DFT results

## ilmenite NaSbO3
PBE results
crystal density: 4.693 g cm⁻³
average nearest-neighbor distance ⟨d_NN⟩: 2.081 Å
lattice constant a: 5.389 Å
lattice constant c: 16.27 Å
mean distance between the sodium site and the 3 closest atoms: 2.346 Å
expt.: density 4.8 g/cm³ (powder, commercial grade, about 95% pure), a = 5.301, c = 15.932 Å (X-ray diffraction)

## MgCo3O4 in P3m1, trigonal
PBEsol results
crystal density: 4.898 g cm⁻³
average nearest-neighbor distance ⟨d_NN⟩: 1.929 Å
lattice constant a: 3.176 Å
lattice constant c: 10.29 Å
mean distance between the cobalt site and the 4 closest atoms: 1.939 Å

## Mn2RuPtAs2 in Pmn21, orthorhombic
PBEsol results
crystal density: 10.62 g cm⁻³
average nearest-neighbor distance ⟨d_NN⟩: 2.430 Å
lattice constant a: 3.796 Å
unit-cell parameter b: 6.196 Å
lattice constant c: 7.391 Å
mean distance between the arsenic site and the 9 closest atoms: 2.569 Å

## TiNi in R-3m, rhombohedral, 9 GPa
PBEsol results
crystal density: 7.046 g cm⁻³
average nearest-neighbor distance ⟨d_NN⟩: 2.538 Å
closest interatomic contact involving nickel: 2.538 Å
expt.: TiNi (phase not stated) at ambient pressure: density 6.45 g/cm³ (near-equiatomic alloy)